Computed values

Formula  Symmetry  Case  Theory  V/N [Å3/atom]  measured
KInBr₃  R3  -  DFT (PBEsol)  35  -
InNi₈CuSn₂  P3m1  -  r²SCAN+rVV10  13  -
MnCo5Tl6  Cmmm  -  PET-OMat-S (machine-learned potential)  17  -
1T-chromium ditelluride  P3̄m1  -  DFT-LDA  23  -
C₆H₅FN₂  P1̄  at p = 1.5 GPa  PET-MAD-S 1.6+D3(BJ) (machine-learned potential)  9  -
PbCdSnTe₃  P3m1  biaxially strained by +2.4% in the (0001) plane  vdW-DF3-opt2  32  -
Pt3FeNi4  Pmm2  -  DFT (PBEsol)  12  -
Sc₂Se₂Te  Immm  biaxially strained by +1% in the (001) plane  HSE06 hybrid DFT  27  -
PtIr5Al6  Cmmm  -  PET-OMat-S (machine-learned potential)  14  -
NbIr₂Al₃  P4/mmm  -  r2SCAN meta-GGA  14  -
Nb₂Mo₂CN₃  P3m1  at p = 1.5 GPa  PET-OMAD-S (machine-learned potential)  10  -
AuTlI4  C2/m  at 0.5 GPa  HSE06 hybrid DFT  41  -
Y₄BSeS₂  Imma  Imma ordered phase, 46% dissimilar pairs  DFT (PBEsol)  21  -
3R-Ta2CS2  R-3m  +2% biaxial strain in the (0001) plane  HSE06+D3(BJ)  15  -
calcium metastannate (CaSnO₃)  R3̄  biaxially strained by -1.5% in the (0001) plane  HSE06 hybrid DFT  13  unstrained CaSnO3 (R-3): volume 13.29 Å³/atom (diffraction)
In4SbSe3  I4/mmm  +1% biaxial strain in the (001) plane  DFT (PBEsol)  26  -